First-principles data

crystal  symmetry  system  method  remark  result  observed
KLi2RbTe2  #99  -  GAM  -  mean electron mass 0.23 m_e  -
CdS3Zn2  #160  -  Stillinger-Weber (force field)  -  volume 21.4 Å³/atom  -
BeSe2Te3Zn4  #8  -  r²SCAN+rVV10  -  mean electron mass 0.14 m_e  -
AlGa3PSb3  #8  -  r2SCAN  -  lattice constant a 13.99 Å; lattice constant b 4.225 Å; lattice constant c 7.316 Å; density 4.932 g/cm³; mean distance to the nearest neighbour 2.512 Å; β of the conventional cell 100.0 °  -
BeMgSe2  #122  -  r²SCAN+D3(BJ)-ATM  -  energy of formation -1.16 eV/atom  -
Al2As5B2In  #160  +3.38% shear strain between [11-20] and [0001]  PET-OMat-S (machine-learned potential)  without LO-TO splitting  top optical phonon 613 cm-1  -
Co3Ti4W  #123  -  r2SCAN  -  density of states within about 0.2 eV of the Fermi level 0.902 states/eV per atom  -
BrFr2I3Tl2  #6  +1% uniaxial strain along [001]  HSE06  -  calculated smallest direct gap 3.842 eV  -
Ag2AsCuTe4  #82  +2% biaxial strain in the (110) plane, other dimensions held  PET-OMAD-S (machine-learned potential)  -  energy relative to the unstrained cell 7.529 meV/atom; mean in-plane stress, positive in tension 1.979 GPa  -
Sc2AgAl  Cmcm  -  r2SCAN  -  volume 19.8 Å³/atom  -
MnNaSb  #129  -1% uniaxial strain along [100]  r²SCAN+rVV10  -  largest spin moment on one atom 4.451 μB  unstrained MnNaSb (P4/nmm): ordered moment 4.08 μB (for Mn, at 24 K, by neutron diffraction)
HfN2V  #59  on the lattice of HfTiN2  HSE06  -  density of states within about 0.2 eV of the Fermi level 0.285 states/eV per atom  -
Cs5K3S2Se2  #8  -  PET-OMAD-S (machine-learned potential)  -  bulk modulus 16 GPa  -
Sc3SeP2  Immm  -  PBEsol  -  density of states within about 0.2 eV of the Fermi level 0.287 states/eV per atom  -
As8Ni3Pt  #148  -  r2SCAN  -  density of states within about 0.4 eV of the Fermi level 0.212 states/eV per atom; energy of mixing from PtAs2 and NiAs2 in the Pa-3 structure 11.36 meV/atom  -
BrIrTe  #156  -  rev-vdW-DF2  -  bulk modulus 35 GPa  -
As4AuGa2In  #25  -  r2SCAN  -  energy of formation -0.21 eV/atom  -
LiNiScSn  #216  -  MACE-MPA-0+D3(BJ) (machine-learned potential)  -  volume 15.0 Å³/atom  -
InPdSb  #69  -  vdW-DF-C09  -  volume 21.1 Å³/atom  -
ordered CdS0.5Se0.5  #115  +1.5% biaxial strain in the (110) plane  evGW@r²SCAN  -  calculated band gap 1.76 eV  -
AgCuHf  #107  -  BEEF-vdW  -  volume 17.3 Å³/atom  -
Al2InN5Sc2  #166  -  r2SCAN  -  energy of formation -1.34 eV/atom  -
CHfN3Zr3  #156  -  optB88-vdW  -  density of states within about 0.2 eV of the Fermi level 0.274 states/eV per atom  -
In2SSb2SeTe4  #10  -  rVV10  -  lowest optical phonon at the zone centre (negative if imaginary) -33.41 cm⁻¹  -